Calculations on CsKTl2O2 (P-1) with r2SCAN0 (remark: doubtful: it includes the strain energy of another functional's geometry) yield a ΔH_mix relative to KTlO (C2/m) and CsTlO (C2/m) of 14.88 meV per atom.
Calculations on hafnium incorporated on the zirconium sublattice (Hf_Zr) (next to 4 S and 4 Se) in a sheet of ZrSeS2 (substitution level 1/8) with DFT (r2SCAN) yield a cell parameter a of 3.689 angstrom, a b-axis lattice constant of 5.292 angstrom, a distance between the outermost atomic planes of 6.190 angstrom, an average distance from the dopant site to its 8 nearest neighbors of 2.699 angstrom and a relative change in area per atom of -0.261 %.
With SCAN, we obtain for the (11-20) surface of K2PtSi2 (P-3m1) (5.7 Å film) (remark: doubtful: it includes the strain energy of another functional's geometry) a surface energy γ of 0.2 J/m².
Calculations on rock-salt lithium bromide (Fm-3m) with hybrid DFT (HSE06) yield a theoretical maximum bandgap in the neighbourhood of the Fermi energy of 5.976 eV and a theoretical electronic gap between occupied and empty levels of 5.976 eV. Experimentally, it has a band gap of 7.6 eV.
With DFT (PBEsol), we obtain for the neutral phosphorus self-interstitial (P_i) in ordered Ta0.25Nb0.75P (P1) (24-atom supercell, referenced to the pure elements) an energy of formation of 3.4 eV.
With DFT (PBEsol), we obtain for Sc3InGa2N6 (Cm) a CBM effective mass of 0.45 m0.
Calculations on the (11-20) surface plane of MgZnSSe (P3m1) (film 12.1 angstroms in thickness) with HSE06@PBE yield an ionisation energy of 6.7 eV.
With DFT (PBE), we obtain for barium incorporated on the yttrium sublattice (Ba_Y) in y-YPS (substitution level 1/8) a total spin moment m_s of the cell of 1 μB and a highest spin magnetic moment among all atomic sites of 0.174 μB.
Calculations on Nb3Bi (Pm-3n) with DFT (PBE) yield a Voigt-Reuss-Hill Poisson ratio ν_VRH of 0.318, a speed of sound (longitudinal, polycrystalline) of 4.849 km/s, an aggregate shear-wave velocity V_S of 2.506 km/s and a Debye temperature Θ_D from the average sound velocity of 311.0 K.
With PET-OMAD-S (machine-learned potential), we obtain for the (010) surface plane of α-plumbous fluoride (Pnma) (film 5.8 angstroms in thickness) a surface energy γ of 0.4 J/m².
With DFT (r2SCAN), we obtain for magnesium incorporated on the copper sublattice (Mg_Cu) in CuCd2GaS4 (I-42m) (substitution level 1/5) a substitution energy E_sub of -1.0 eV.
With PET-OMat-S (machine-learned potential), we obtain for MnCoB4 (Pmm2) a formation energy per atom of -0.3 eV per atom.